Calculated properties

r2SCAN meta-GGA run on CdZn2SeTe2 [P2] finished: atomic volume = 25.8 Å3/atom
GGA-PBEsol run on La3Te2S [P-3m1], at a pressure of 4 GPa finished: atomic volume = 28.2 Å3/atom
HSE06 hybrid DFT run on Hf2InN [P63/mmc], +3% biaxial strain in the (11-20) plane finished: atomic volume = 17.5 Å3/atom
r2SCAN meta-GGA run on GeO2 [I-4m2] finished: atomic volume = 17.1 Å3/atom; vs experiment: GeO2 (P42/mnm): volume = 9.21 Å³/atom (diffraction)
r2SCAN meta-GGA run on LaGe2Al2 [I4/mmm] finished: atomic volume = 20.6 Å3/atom; vs experiment: LaGe2Al2 (P-3m1): volume = 22.43 Å³/atom (diffraction)
r2SCAN meta-GGA run on TlHF2 [R-3m] finished: atomic volume = 19.4 Å3/atom
r2SCAN meta-GGA run on ordered Ga0.75Al0.25P0.5Sb0.5 [R3m] finished: atomic volume = 24.6 Å3/atom
PET-OMat-S (machine-learned potential) run on NbRb2F4 [Fmmm] finished: atomic volume = 20.0 Å3/atom
PET-MAD-S 1.6 (machine-learned potential) run on Ti2TaHfN4 [Pmmm] finished: atomic volume = 10.4 Å3/atom
GGA-PBEsol run on IrCsTe2 [P-3m1] finished: atomic volume = 30.2 Å3/atom
DFT-LDA run on ordered Sr2AsBr0.5I0.5 [R-3m] finished: atomic volume = 32.0 Å3/atom
r2SCAN+D3(BJ)-ATM run on SnSc2N [R-3m] finished: atomic volume = 16.8 Å3/atom
r2SCAN meta-GGA run on fluorite-type CoSi2 [Fm-3m], -1% uniaxial strain along [111] finished: atomic volume = 12.5 Å3/atom; vs experiment: unstrained CoSi2 (Fm-3m): volume = 12.87 Å³/atom (diffraction)
HISS+SOC run on InYOSe2 [P4/nmm] finished: atomic volume = 21.0 Å3/atom
HSE06 hybrid DFT run on PtW [Pmma] finished: atomic volume = 15.1 Å3/atom
rev-vdW-DF2 run on InPdBaSi2 [I4mm] finished: atomic volume = 22.4 Å3/atom